According to r²SCAN, YSc<sub>2</sub>NiCu<sub>2</sub>Al<sub>3</sub> in #38 has a mean atomic volume of 17 Å^3/atom.
At the r²SCAN level, Y2Ru2Zn15 in R-3m shows an interband contribution to ε<sub>2</sub> at 0.5 eV of 116, an interband contribution to ε<sub>2</sub> at 0.75 eV of 83, an interband contribution to ε<sub>2</sub> at 1 eV of 58, an interband contribution to ε<sub>2</sub> at 1.25 eV of 43, an interband contribution to ε<sub>2</sub> at 1.5 eV of 32 and an interband contribution to ε<sub>2</sub> at 2 eV of 25.
At the r²SCAN level, Mg4AgGa in C2/m shows a C46 of -2.3 GPa.
According to r2SCAN shifted to the HSE06 gap, Na3Mn2InS6 in P-1 has a n(589 nm) at 56° from c of 2.21, a n(589 nm) at 43° from c of 2.81 and a refractive index at 589 nm in a direction 32° from the a axis of 3.24.
At the r²SCAN level, CaY<sub>5</sub>Rh<sub>6</sub> in #71 shows a modulus of rigidity (G) of 39.4 GPa, a Young modulus of 106 GPa, a Poisson ratio of 0.34, a mass density of 7.69 g cm⁻³, a bulk modulus B of 109 GPa and a universal anisotropy index A^U of 0.01.
According to r²SCAN, YAuSnS<sub>3</sub> in #62 has a hole mass along the a-axis of 0.40 m_e, a hole effective mass along the c axis of 0.66 m_e and a hole effective mass along [010] of 1.1 m_e.
According to r²SCAN, MgAuGa in P-62m has a mean atomic volume of 18 Å^3/atom. When MgAuGa (P-62m) is measured, the volume is 17.62 Å³/atom (296 K, diffraction).
According to r2SCAN+U, KMnCmWO<sub>6</sub> in #4 has an average volume of potassium atoms by Bader partitioning of 16.4 Å³, an average volume of manganese atoms by Bader partitioning of 9.9 Å³, a ⟨V<sub>Bader</sub>⟩(Cm) of 16.4 Å³, an average volume of tungsten atoms by Bader partitioning of 8.6 Å³ and an average volume of oxygen atoms by Bader partitioning of 12.9 Å³.
According to r²SCAN, Ru<sub>2</sub>TaGe in #139 has a plasma frequency of 3.19 eV, an RMS Fermi velocity of 3.76 ×10⁵ m/s, a ρ<sub>0λ</sub> product of 19.4 ×10⁻¹⁶ Ω m², a lowest Drude plasma frequency of 2.34 eV, a maximum plasma energy ħω_p of 3.54 eV and a ρλ along the most favorable axis of 15.4 ×10⁻¹⁶ Ω m².
At the r²SCAN level, SrAgSbTe<sub>3</sub> in #11 shows a r2SCAN band gap without spin-orbit coupling of 0.80 eV.
At the r2SCAN+U level, Fr<sub>2</sub>NpO<sub>3</sub> in #36 shows a mean atomic volume of 25 Å^3/atom.
According to r²SCAN, Ca<sub>2</sub>TaPt<sub>3</sub>Si<sub>4</sub> in #115 has a product of resistivity and electron mean free path along the least favourable axis of 90.9 ×10⁻¹⁶ Ω m².
According to r²SCAN, CsOsRhP<sub>2</sub> in #119 has a real relative permittivity (n² − k²) at 633 nm of 11 and an imaginary dielectric function ε<sub>2</sub>(633 nm) of 12.
At the r2SCAN+rVV10 level, KTlGeSeS<sub>2</sub> in #2 shows an effective mass of electrons at an angle of 13° to [111] of 0.82 m_e, an effective mass of conduction electrons along a direction inclined 26° to the reciprocal lattice vector a* of 1.0 m_e and an effective mass of electrons at an angle of 8° to [01−1] of 2.1 m_e.
According to r²SCAN, La<sub>2</sub>IrPt in #164 has a V<sub>zz</sub>(La) of 13.5 ×10²¹ V/m², an asymmetry parameter of the electric field gradient at La of 0.00, an abs(C<sub>Q</sub>) for La of 67.1 MHz and a highest ν<sub>NQR</sub>(La) of 14.4 MHz.
At the r²SCAN level, Ac<sub>2</sub>MgGa<sub>7</sub> in #115 shows an interband contribution to ε<sub>2</sub> at 3 eV of 21 and an interband contribution to ε<sub>2</sub> at 5 eV of 5.3.
At the r2SCAN+rVV10 level, Hg<sub>2</sub>SnBr<sub>6</sub> in #2 shows an intralayer electron effective mass of 0.78 m_e, a conduction-band density-of-states effective mass of 2.0 m_e, an effective conduction band density of states (300 K) of 7.4e+19 per cm³, an energy of the next conduction band above the lowest one of 0.21 eV, an effective mass (holes) of 1.8 m_e and an effective mass of holes within the layers of 1.4 m_e.
According to r2SCAN+rVV10, BaHfBr<sub>6</sub> in #12 has a calculated SOC-corrected minimum direct gap of 3.37 eV.
At the r²SCAN level, TiTaP2 in P-3m1 shows an enthalpy of formation of -1.1 eV per atom.
At the r²SCAN level, Na<sub>2</sub>SrSn<sub>4</sub> in #15 shows a mean atomic volume of 30 Å^3/atom. When it is measured, the volume is 30.15 Å³/atom (293 K, diffraction).
At the r2SCAN+rVV10 level, K<sub>8</sub>OI<sub>3</sub>Br<sub>3</sub> in #166 shows a NN K–O separation of 2.64 Å, a NN K–Br separation of 3.25 Å and a NN K–I separation of 3.43 Å.
At the r2SCAN+rVV10 level, AuTa<sub>2</sub>S<sub>6</sub> in #12 (remark: metallic, and in good metals electrons carry most of the heat) shows a bulk-to-shear modulus ratio of 1.77, a longitudinal elastic wave velocity (v<sub>l</sub>) of 3.47 km/s, a shear-wave speed c<sub>s</sub> of 1.97 km/s, a Debye velocity of 2.19 km/s, a Debye temperature T<sub>D</sub> of 240 K and a κ<sub>L</sub>,min of 0.56 W/m-K.
According to r²SCAN, BaAu4Zn6 in P-6m2 has a mean Bader charge on barium atoms of 1.31 e, a mean Bader charge on gold atoms of -0.91 e and a mean Bader charge on zinc atoms of 0.39 e.
According to r²SCAN, La<sub>2</sub>AlSn in #38 has a magnitude of the La spin magnetic moment with spin-orbit coupling of 0.18 μB and a net μ<sub>spin</sub> (SOC) of 1.03 μB per formula unit.